[HSE06] Cd2Zn4S3Se3 in P3m1, neutral Zn-on-Se antisite (site 1 of 3), 48-site supercell (remark: doubtful): calculated widest gap in the density of states around E_F = 0.820 eV
[HLE17] SnSi6C7 in R3, N dopant on a C site (next to 3 Si), x_N = 4.76%: calculated widest gap in the density of states around E_F = 2.271 eV, calculated HOMO-LUMO gap = 0.000 eV
[revM11] ZrSe3 in P21/m, Fe dopant on a Zr site, 1 of 8 replaced: calculated widest gap in the density of states around E_F = 4.783 eV, calculated HOMO-LUMO gap = 4.783 eV, net spin magnetization integrated over the cell = 4 μ_B, maximum atom-resolved spin moment = 3.670 μ_B [expt.: undoped ZrSe3 (ZrSe3 type, P21/m): optical gap = 1.25 eV]
[HSE06] perovskite CdSnO3, Bi dopant on a Sn site, x_Bi = 12.5% (remark: doubtful): calculated widest gap in the density of states around E_F = 1.542 eV [expt.: undoped CdSnO3 (Pnma): optical gap = 3.0 eV (at an unstated temperature)]
[r²SCANh] MgCu2P2O8 in C2, neutral vacancy on the Cu sublattice (site 1 of 2), 52-site supercell: calculated widest gap in the density of states around E_F = 1.271 eV, calculated HOMO-LUMO gap = 0.075 eV, net spin magnetization integrated over the cell = 7 μ_B, maximum atom-resolved spin moment = 0.891 μ_B
[PBEsol] Li2TaBiO6 in R3, Ti dopant on a Ta site, 1 of 4 replaced: calculated widest gap in the density of states around E_F = 1.557 eV, calculated HOMO-LUMO gap = 0.000 eV
[OFR2] Sr2SiO4 in Fddd, Sn dopant on a Si site, 1 of 6 replaced: calculated widest gap in the density of states around E_F = 3.447 eV, calculated HOMO-LUMO gap = 3.447 eV
[DD-r²SCANH] MgMoN2 in P63/mmc: calculated widest gap in the density of states around E_F = 1.212 eV, calculated HOMO-LUMO gap = 1.212 eV
[HSE06] Cd6Se5Te in Pmm2: calculated widest gap in the density of states around E_F = 1.212 eV, calculated HOMO-LUMO gap = 1.212 eV
[HSE06] In2TeS in Pmn21, neutral S-on-In antisite (next to 1 In, 1 S and 2 Te), 32-atom cell: calculated widest gap in the density of states around E_F = 0.655 eV, calculated HOMO-LUMO gap = 0.000 eV
[HSE06] BaBe2ZnB2O6F2 in P-3: calculated widest gap in the density of states around E_F = 7.266 eV, calculated HOMO-LUMO gap = 7.266 eV
[rVV10] Tl3SCl in C2/m, Ca substituting for Tl (next to 3 S), 1 in 18: calculated widest gap in the density of states around E_F = 0.495 eV, calculated HOMO-LUMO gap = 0.000 eV
[r²SCAN+rVV10] BaNi2As2O8 in R-3, Al dopant on a Ni site, 1 of 8 replaced: calculated widest gap in the density of states around E_F = 2.529 eV, calculated HOMO-LUMO gap = 0.000 eV
[DD-PBE0] ZrSn2O6 in P-31m, neutral vacancy on the O sublattice, 27-site supercell: calculated widest gap in the density of states around E_F = 3.537 eV, calculated HOMO-LUMO gap = 3.537 eV
[HSE06] LiHSe in Cc: calculated widest gap in the density of states around E_F = 3.838 eV, calculated HOMO-LUMO gap = 3.838 eV
[HSE06] HNiOCl in Cm: calculated widest gap in the density of states around E_F = 4.393 eV, calculated HOMO-LUMO gap = 4.393 eV, maximum atom-resolved spin moment = 1.710 μ_B
[r2SCAN] TlIn4I5 in R-3m, neutral vacancy on the In sublattice (site 1 of 2), 30-site supercell: calculated widest gap in the density of states around E_F = 1.728 eV, calculated HOMO-LUMO gap = 0.000 eV
[evGW@r²SCAN] Mg2HgZn2Te5 in Imm2: calculated widest gap in the density of states around E_F = 2.084 eV, calculated HOMO-LUMO gap = 2.084 eV
[HSE06] matlockite-type CaHCl, neutral vacancy on the Ca sublattice, 48-site supercell (remark: doubtful: the run may have ended in a false, metastable or unconverged electronic or spin state): calculated widest gap in the density of states around E_F = 3.908 eV, calculated HOMO-LUMO gap = 0.000 eV, maximum atom-resolved spin moment = 0.259 μ_B
[WC] Rb4AuI2Cl in P2/m, S dopant on a Cl site, 1 of 4 replaced: calculated widest gap in the density of states around E_F = 2.989 eV, calculated HOMO-LUMO gap = 0.243 eV
[HSE06] PdAgO2 in P2/m: calculated widest gap in the density of states around E_F = 1.226 eV, calculated HOMO-LUMO gap = 1.226 eV
[CAM-B3LYP] RbBeCl3 in Cmc21, neutral H interstitial, 30-atom cell: calculated widest gap in the density of states around E_F = 7.036 eV, calculated HOMO-LUMO gap = 7.036 eV, net spin magnetization integrated over the cell = 1 μ_B, maximum atom-resolved spin moment = 0.351 μ_B
[HSE06] Mg3Cd3SSe5 in Cm, Al dopant on a Cd site (site 2 of 3), 1 of 9 replaced: calculated widest gap in the density of states around E_F = 2.517 eV, calculated HOMO-LUMO gap = 0.000 eV
[revPBE0] Cs2SrCdAs2 in P-4m2, Rb dopant on a Cs site, 1 of 8 replaced: calculated widest gap in the density of states around E_F = 1.805 eV, calculated HOMO-LUMO gap = 1.805 eV
[vdW-DF3-opt1] InTaOBr4 in P1, neutral H interstitial, 28-atom cell: calculated widest gap in the density of states around E_F = 0.889 eV, calculated HOMO-LUMO gap = 0.000 eV
[SOGGA11] thortveitite-type Sc2Ge2O7 in C2/m, Pb dopant on a Sc site, 1 of 6 replaced: calculated widest gap in the density of states around E_F = 2.977 eV, calculated HOMO-LUMO gap = 0.084 eV
[HSE06] LiSrBi in Pnma, Ca dopant on a Sr site, 1 of 8 replaced: calculated widest gap in the density of states around E_F = 1.064 eV, calculated HOMO-LUMO gap = 1.064 eV
[HSE06] CdSn2O2Br2, atomically thin sheet: calculated widest gap in the density of states around E_F = 3.351 eV, calculated HOMO-LUMO gap = 3.351 eV
[GW (G₀W₀@r²SCAN)] GeBi2Te4 in R-3m, P dopant on a Bi site, 1 of 8 replaced: calculated widest gap in the density of states around E_F = 0.750 eV, calculated HOMO-LUMO gap = 0.750 eV [expt.: undoped GeBi2Te4 (R-3m): band gap = 0.18 eV]
[HSE06] Pb4S2SeTe in Pm, Cl dopant on a S site (site 1 of 2), 1 of 8 replaced: calculated widest gap in the density of states around E_F = 0.576 eV, calculated HOMO-LUMO gap = 0.000 eV
[PBEsol] Ge3Si in R3m (remark: doubtful: it relaxed to a cell whose proportions differ from the given one's by over 8%): calculated widest gap in the density of states around E_F = 0.348 eV, calculated HOMO-LUMO gap = 0.348 eV
[B3PW91] Rb3KAg2Sb2 in Pm, Na dopant on a K site, 1 of 4 replaced: calculated widest gap in the density of states around E_F = 2.149 eV, calculated HOMO-LUMO gap = 2.149 eV